Computed values

| Crystal | Symmetry | Functional | Cell volume per atom [Å³/atom] | observed |
|---|---|---|---|---|
| Li2CoW2O8 | P-1 | r2SCAN+U | 10 | volume = 10.49 Å³/atom (diffraction) |
| Mg<sub>4</sub>Al<sub>3</sub> | P6/mmm, hexagonal | DFT-r2SCAN | 20 | - |
| Bi<sub>3</sub>FeO<sub>6</sub> | Cmc2<sub>1</sub>, orthorhombic | r2SCAN+U | 15 | - |
| Ti<sub>8</sub>ON | P4/mmm, tetragonal | DFT-r2SCAN | 14 | - |